First-principles data

| formula | symmetry | system | method | remark | result | experiment |
|---|---|---|---|---|---|---|
| hexagonal TaV2C3 | P-62c, No. 190 | - | GGA-PBEsol | - | mass density 8.885 g/cm^3; mean nearest-neighbour distance 2.142 angstrom; unit cell dimension a 5.019 angstrom; lattice parameter c 5.464 angstrom; mean nearest-neighbour (NN) distance of tantalum for a coordination number of 6 2.178 angstrom | - |
| NiSi | Pmmn | (010) surface, 14.6 Å film | DFT-LDA | - | work function 5.09 eV | NiSi (Pnma): work function = 4.82 eV |
| monoclinic Hf3Zr2S10 | C2/m, No. 12 | - | rev-vdW-DF2 | - | V/N 22.3 Å³/atom | - |
| hexagonal HfCoGa | P-62m, No. 189 | - | GGA-PBEsol | - | unit cell dimension a 6.835 angstrom; lattice parameter c 3.261 angstrom; mass density 11.60 g/cm^3; mean nearest-neighbour distance 2.530 angstrom; mean nearest-neighbour (NN) distance of cobalt for a coordination number of 9 2.588 angstrom | - |
| InGa2P3 | I-4m2 | (100) surface, 5.9 Å film | PET-OMAD-S (machine-learned potential) | - | surface energy σ 0.84 J m⁻² | - |
| Zr2Fe2AsI | R3m | - | GGA-PBE | - | calculated largest gap near EF 0.534 eV; calculated energy of the lowest unoccupied state relative to the highest occupied state 0.534 eV | - |
| tetragonal AlGaAs2 | P4/mmm, No. 123 | (110) facet, 13.4 Å film | PBE+D3(BJ) | doubtful: it includes the strain energy of another functional's geometry | surface energy σ 0.71 J m⁻² | - |
| monoclinic MoCr3O8 | Pm, No. 6 | point defect N_O (site 1 of 8), 12.5% N | GGA-PBE | - | density of states N(E) averaged over approximately EF ± 0.4 eV 0.338 states/eV per atom; spin polarization around the Fermi energy 60.61 %; total magnetic moment per cell 6.647 μ_B; maximum spin magnetic moment on a single atom 2.023 μ_B | - |
| trigonal In5AlN6 | P3m1, No. 156 | point defect O_N (site 6 of 6), 1 in 18 | GGA-PBEsol | - | calculated energy of the lowest unoccupied state relative to the highest occupied state 0.000 eV | - |
| wurtzite InN | - | neutral point defect In_i, 36-atom cell, In-rich | PET-OMat-S (machine-learned potential) | - | defect formation enthalpy ΔHf 5.20 eV | - |
| tetragonal PbZnPF | P4/nmm, No. 129 | (100) facet, 5.9 Å film | GGA-PBEsol | - | VBM depth below vacuum 4.84 eV | - |
| tetragonal PtPd2 | I4/mmm, No. 139 | (001) facet, 5.9 Å film | WC | - | density of states N(E) averaged over approximately EF ± 0.2 eV 2.267 states/eV per atom | - |
| alpha-cristobalite SiO2 | P4_12_12, No. 92 | (001) facet, 7.0 Å film | HSE06@PBE | - | electron affinity (EA) 4.07 eV | SiO2 (amorphous): electron affinity = 0.9 eV (298 K) |
| chalcopyrite ZnSnSb2 | - | (110) facet, 4.4 Å film | PBE+D3 | - | calculated direct band gap 0.853 eV | bulk ZnSnSb2 (I-42d): band gap = 0.4 eV |
| trigonal TaSn4S10 | P-3m1, No. 164 | neutral point defect V_S (site 3 of 5), 45-atom cell, from the pure elements | rVV10 | - | defect formation enthalpy ΔHf 2.07 eV | - |
| Nb2CAs MAX phase | - | point defect P_As, 1 in 8 | r²SCAN | - | density of states N(E) averaged over approximately EF ± 0.4 eV 0.337 states/eV per atom | - |
| hexagonal MgAl2TiN4 | P-6m2, No. 187 | - | PET-OMAD-S (machine-learned potential) | - | Hill-averaged shear modulus GH 87.22 GPa; Young's modulus E in the Hill approximation 226.4 GPa; elastic stiffness c11 323.9 GPa; elastic stiffness c12 229.8 GPa; elastic stiffness c13 70.91 GPa; elastic stiffness c33 319.8 GPa | - |
| trigonal In4Te2SeS | P3m1, No. 156 | neutral point defect V_S, 32-atom cell | HSE06@PBE | - | calculated largest gap near EF 0.592 eV; calculated energy of the lowest unoccupied state relative to the highest occupied state 0.592 eV | - |
| monoclinic YNbO4 | P2/c, No. 13 | - | GGA-PBEsol | - | calculated direct band gap 3.715 eV | YNbO4 (C2/c): band gap = 4.1 eV |
| monoclinic SiC | C2/m, No. 12 | point defect P_Si (3-fold site), 1 in 36 | r²SCAN | - | unit cell dimension a 10.10 angstrom; lattice parameter b 3.085 angstrom; lattice parameter c 5.603 angstrom; average distance from the dopant site to its 3 nearest neighbors 1.891 angstrom; volume change per atom -0.414 % | - |
| tetragonal SnO | - | sheet, 1 layer | DFT-LDA | - | calculated direct band gap 3.076 eV | bulk SnO (P4/nmm): smallest direct gap = 2.27 eV |
| monoclinic LaLuO3 | P2_1/m, No. 11 | (010) facet, 7.5 Å film | MACE-MPA-0 (machine-learned potential) | - | surface energy σ 1.02 J m⁻² | - |
| SrHfBiSb5 | P4/mmm | - | GGA-PBEsol | doubtful: the cell and its end members may not have kept one structure | formation energy referenced to the P4/mmm phases of SrHfBi6 and SrHfSb6 -0.214 meV/atom | - |
| rhombohedral ScTaC2 | R-3m, No. 166 | point defect Zr_Ta, 1 in 7 | GGA-PBEsol | - | unit cell dimension a 3.190 angstrom; lattice parameter c 15.80 angstrom; average distance from the dopant site to its 6 nearest neighbors 2.272 angstrom; volume change per atom 1.252 % | - |